Computed values

Crystal  Symmetry  System  experimental value  Method  Remark  Result
Lu5O9Y  #157  -  -  SevenNet-0 (machine-learned potential)  -  G_VRH 38.08 GPa; E_VRH 105.9 GPa; elastic modulus C11 262.2 GPa; elastic modulus C12 157.0 GPa; elastic modulus C13 113.1 GPa; elastic modulus C33 193.0 GPa
FeIrSi2  #123  -  -  mBEEF  -  theoretical bandgap energy 0.0 eV
1T-S2Ti  #164  shear strain of +2.4% between the [1-100] and [11-20] directions  -  DFT (LDA)  without LO-TO splitting  top zone-centre optical mode 385 cm⁻¹
InB2N2P  I-4m2  -  -  PET-OMAD-S (machine-learned potential)  -  E_form -0.1 eV atom⁻¹
LaO6PbSb  #149  -  -  hybrid DFT (HSE06)  -  theoretical bandgap energy 3.7 eV
InP  Cmc21  -  InP (F-43m): volume 25.03 Å³/atom (diffraction)  DFT (LDA)  -  volume 25 Å3/atom
Ca3SeC3  Cmmm  +1% uniaxial strain along [010]  -  PET-MAD-S 1.6+D3(BJ) (machine-learned potential)  -  E_strained − E_unstrained 1.135 meV atom⁻¹; stress along the uniaxial loading direction (positive for tension) 1.726 GPa
Rh5Ru  #65  -  -  DFT (LDA)  -  DOS near E_F (about ±0.2 eV) 1.136 states/eV per atom
Ag2AlLi  #225  lattice parameters set to YAg2Al values  -  hybrid DFT (HSE06)  -  theoretical bandgap energy 0.0 eV
BaNiSn3  #107  -  -  DFT (PBEsol)  -  lowest zone-centre optic mode frequency (negative when imaginary) 76.80 cm⁻¹
Al2Co2GeSi  #74  -  -  hybrid DFT (HSE06)  -  net magnetic moment μ 0.2 μB per atom
MgLa2VO6  R-3  -  -  M06-SX  -  theoretical bandgap energy 3.5 eV
Mg4O5Zn  #71  biaxial ε_∥ = -2%, (010) plane  -  DFT (r2SCAN)  -  a 2.920 Å; b lattice parameter 4.274 Å; lattice parameter c 14.60 Å; D_calc 4.423 g/cm3; mean nearest-neighbour distance 2.058 Å; d_min(O–first shell) 2.045 Å
AuBe2  #227  -  -  hybrid DFT (HSE06)  -  DOS near E_F (about ±0.2 eV) 0.111 states/eV per atom
Ba3Cu4Sb4Sr  #12  -  -  rev-vdW-DF2  -  DOS near E_F (about ±0.4 eV) 0.230 states/eV per atom
MgGeP2  I-42d  +2% biaxial strain in the (100) plane, other dimensions held  -  SevenNet-0 (machine-learned potential)  -  lowest zone-centre optic mode frequency (negative when imaginary) 108.8 cm⁻¹